{"formula": "zinc-blende BeSe", "xc": "DFT-LDA", "mean electronic relative permittivity": 6.132, "long-wavelength refractive index (mean over directions)": 2.476, "birefringence (extraordinary less ordinary index)": 0.000, "lab value": "electronic permittivity 6.1"}